Simulation summary

crystal, symmetry, system, method, remark, result, measured
Ru2VSi, Fm-3m, -, r2SCAN+D4, -, volume per atom 12.7 Å³ per atom, -
FeI2, P-3m1, -, r2SCAN+rVV10, -, spin moment of iron 3.52 μB, "ordered moment = 3.7 μB (CdI2 type, for Fe)"
sulvanite Cu₃VS₄, P4̄3m, -, vdW-DF-cx, -, volume per atom 18.9 Å³ per atom, volume = 19.59 Å³/atom (diffraction)
silver orthovanadate (Ag₃VO₄), C2/c, -, LDA, -, formation energy -1.26 eV/atom, -
LaSbS₂Br₂, P2₁/c, -, optB88-vdW, -, calculated E_gap 2.04 eV, -
rock-salt AgCl, Fm-3m, -, PBE+D3, -, unit-cell parameter a 5.511 angstrom, "a = 5.54 Å (sodium chloride structure, 298 K)"
wurtzite-stannite Cu₂CdSiS₄, -, single point on the r2SCAN geometry, HSE06, -, calculated lowest direct bandgap 2.34 eV, band gap = 2.45 eV (orthorhombic)
stibnite diantimony trisulfide, Pnma, -, PBE+D3, the highest of several in any direction, LO phonon frequency at Γ 325 cm-1, -
zinc selenite (ZnSeO₃), Pbca, -, HSE06, -, volume per atom 13.8 Å³ per atom, volume = 13.40 Å³/atom (diffraction)
B11 ZrAg, -, -, HSE06, -, unit-cell parameter a 3.485 angstrom; c 6.618 angstrom, a = 3.47 Å (TiCu type (B11))
Hg₃Se₂Br₂, C2/m, -, HSEsol, -, formation energy -0.47 eV/atom, -
FeSi-type manganese silicide, -, -, r²SCAN, -, unit-cell parameter a 4.556 angstrom, a = 4.56 Å
chalcopyrite cadmium tin diphosphide, -, -, revPBE+D3, -, formation energy -0.02 eV/atom, formation enthalpy = -89.8 kJ/mol
Gd₅Si₃, P6₃/mcm, -, r2SCAN+D3, -, spin moment of gadolinium 7.31 μB, -
zircon-type thulium(III) phosphate, -, -, r²SCAN, -, unit-cell parameter a 6.803 angstrom; c 5.947 angstrom, "a = 6.847, c = 5.994 Å (zircon)"
cubic BaSnO3, Pm-3m, -, RPBE, -, unit-cell parameter a 4.215 angstrom, a = 4.117 Å (cubic)
black orthorhombic caesium lead triiodide, -, -, AM05, -, unit-cell parameter a 9.005 angstrom; b-axis lattice constant 12.515 angstrom; c 8.643 angstrom, "a = 10.434, b = 4.79, c = 17.761 Å (293 K, diffraction, on the paper's own axes)"
CuV2S4, Fd-3m, -, r²SCAN, -, cohesive energy 4.58 eV/atom, -
V2CAs, P63/mmc, -, vdW-DF3-opt2, -, volume per atom 11.7 Å³ per atom, -
TiMn₂ Laves phase, -, -, "PET-OMat (a learned potential that was trained on PBE), at its own relaxed structure and not DFT's", -, volume per atom 12.6 Å³ per atom, volume = 13.27 Å³/atom (diffraction)
SrSn₂Se₄, Fdd2, -, B3LYP, it relaxed far from the starting structure, formation energy -0.94 eV/atom, -
antifluorite sodium monoxide, -, -, vdW-DF-cx, -, volume per atom 14.5 Å³ per atom, volume = 14.25 Å³/atom (diffraction)
EuIG (Eu₃Fe₅O₁₂), Ia3̄d, -, r2SCAN0, -, bulk modulus B 171 GPa, "bulk modulus = 155 GPa (garnet, single crystal, 298 K, from single-crystal stiffnesses)"
CaTiSiO5, C2/c, -, "r2SCAN0, Reuss's bound, as under hydrostatic pressure", -, bulk modulus B 140 GPa, "bulk modulus = 131.4 GPa (titanite A2/a, isothermal, high-pressure A2/a phase, fit to data above 3.6 GPa, K' fixed at 4, high-pressure X-ray diffraction)"